DFT results

[PBEsol] CsORb (F4̄3m, #216): E_mix (ref. Rb₂O and Cs₂O, both Fm3̄m) = 5.927 meV atom⁻¹
[LDA] Sn2GeSi3C6 (P-62m): enthalpy of formation = 0.92 eV atom⁻¹
[PBEsol] Ge₃S₂Sb₆SeTe₉, nanosheet (remark: doubtful: the cell and its end members may not have kept one structure): alloy formation energy referenced to the corresponding GeSb₂SeTe₃ and GeSb₂STe₃ sheets = 1.937 meV atom⁻¹
[PBEsol] Ge2SSe, neutral Se-on-Ge antisite (next to 2 S and 1 Se) in a sheet, 32-atom cell: z_max − z_min of the atomic positions = 2.690 Å, avg. 1NN radial relaxation around the defect (+ outward, − inward) = 0.101 Å, largest atomic shift in the host crystal = 0.507 Å
[LDA] K₃NaSe₂ (P4̄m2, #115): hole effective mass (harmonic mean over directions) = 2.598 m_0, modulus of rigidity (Hill average) = 8.15 GPa, Young's modulus (Voigt–Reuss–Hill average) = 21.82 GPa, maximum zone-centre phonon frequency ω_max of the modelled cell = 177.6 cm⁻¹, E_mix (ref. K₂Se and Na₂Se, both Fm3̄m) = 29.14 meV atom⁻¹
[PBE] CdSSeZn (P3m1, #156), (112̄0) surface plane, 8.2 Å film: E_vac − E_CBM = 4.09 eV
[PBE] ClCuGaP (R3m, #160), (112̄0) surface plane, 5.8 Å film: average nearest-neighbor distance = 2.263 Å, extent of the slab's atomic coordinates along the surface normal = 4.480 Å, closest atom–atom distance = 2.200 Å
[r2SCAN+D4] Br₄CaCd, nanosheet: calculated band-gap energy = 3.92 eV
[r²SCAN] CrCsF₆KRb (F4̄3m, #216), neutral Cs on the Rb site (Cs_Rb), 40-atom cell: avg. 1NN radial relaxation around the defect (+ outward, − inward) = 0.041 Å, largest atomic shift in the host crystal = 0.043 Å
[rev-vdW-DF2] rock-salt zirconium mononitride (Fm3̄m, #225), (001) surface plane, 4.6 Å film: D(E) averaged from about 0.2 eV below to about 0.2 eV above EF = 0.506 states/eV per atom
[r2SCAN+D3(BJ)] HfSSe (Cm, #8), nanosheet, 2 layers: E_vac − E_CBM = 5.04 eV
[PBE+D3(BJ)] BaCa₈Sr (P4/m, #83), neutral Ca vacancy defect (Vac_Ca) (next to 1 Ba, 9 Ca and 2 Sr), 30-atom cell, from the pure elements (remark: doubtful: it includes the strain energy of another functional's geometry): formation energy = 1.16 eV
[HSE06@PBE] aluminium oxide (Al₂O₃) (R3̄, #148), (112̄0) surface plane, 9.7 Å film: calculated band-gap energy = 5.43 eV; vs experimental value: bulk Al2O3 (α, R-3c): band gap 8.8 eV (300 K)
[PBEsol] cobalt monoselenide (CoSe) (P6₃/mmc, #194), (101̄0) surface plane, 9.2 Å film: electron work function = 4.97 eV
[PBEsol] AgAsBrGa (Cc, #9), (010) surface plane, 12.5 Å film: average nearest-neighbor distance = 2.473 Å, extent of the slab's atomic coordinates along the surface normal = 11.14 Å, closest atom–atom distance = 2.393 Å
[r²SCAN] LaP₂Ru₂ (I4/mmm, #139): D(E) averaged from about 0.2 eV below to about 0.2 eV above EF = 0.501 states/eV per atom
[PBEsol] antifluorite Li2Se (Fm-3m): mean atomic volume = 17.6 Å³ per atom; vs experimental value: volume 18.05 Å³/atom (diffraction)
[PET-OMAD-S (machine-learned potential)] IPdPtSb (P3m1, #156): mean atomic volume = 21.8 Å³ per atom
[revPBE] zirconium oxide (ZrO₂) (P4₂/nmc, #137), (100) surface plane, 3.6 Å film: surface energy γ = 0.69 J m⁻²; vs experimental value: ZrO2 (tetragonal, P42/nmc): mean surface energy 0.9 J/m² (powder, nanostructure, surface enthalpy, nanocrystalline, area from XRD crystallite size, oxide melt solution calorimetry)
[PBE+D3(BJ)] Ge₃N₈Si₃ (R3̄m, #166): calculated largest energy gap near the Fermi level = 2.612 eV, calculated energy gap between occupied and unoccupied states = 2.612 eV
[r²SCAN] As₂Co₂Th, film, in (100) orientation,, about 8 Å thick (on the ordered crystal's own axes), with Ni for the outermost Co: D(E) averaged from about 0.2 eV below to about 0.2 eV above EF = 0.498 states/eV per atom, spin polarization P close to the Fermi level = -3.85 %, maximum site-projected spin moment = 0.905 Bohr magnetons
[r²SCAN] O₁₄P₄TiV (P1, #1): total magnetic moment per atom = 0.05 μB/atom
[PBEsol] CNbV (P3m1, #156), (112̄0) surface plane, 6.0 Å film: electron work function = 3.47 eV
[PBE] AlAs₂Ga₂Sb (Cm, #8): enthalpy of formation = -0.30 eV atom⁻¹